| Crystal | Space group | Case | Functional | Remark | Magnetization M [μB/atom] | observed |
|---|---|---|---|---|---|---|
| tetragonal Ag₂CoBr₄ | I4̄2m, No. 121 | - | PBEsol+U | - | 0.43 | - |
| hexagonal CoPd₅ | P6̄2m, No. 189 | - | LDA (VWN) | - | 0.64 | - |
| TiAl3-type VPt₃ | - | -0.75% uniaxial strain along [110] | DFT (PBEsol) | - | 0.12 | unstrained VPt3 (I4/mmm): saturation moment per atom 0.025 μB (4.2 K, high-field magnetization to 150 kOe) |
| rhombohedral NaMoCl₆ | R3̄, No. 148 | +1% uniaxial strain along [0001] | DFT (PBEsol) | - | 0.12 | - |
| V3Al | Pm-3n | +0.75% uniaxial strain along [110] | HSE06 hybrid DFT | - | 0.49 | - |
| trigonal Co₂AgGa₂ | P3̄m1, No. 164 | - | HSE06 hybrid DFT | - | 0.78 | - |
| hexagonal TiWS₂Te₂ | P6̄m2, No. 187 | +2% uniaxial strain along [11-20] | HSE06 hybrid DFT | doubtful: the cells may be in different spin or electronic states, so their differences needn't come from the stated change | 0.00 | - |
| Re3S3Se2Te | P3m1 | - | TASK | - | 0.31 | - |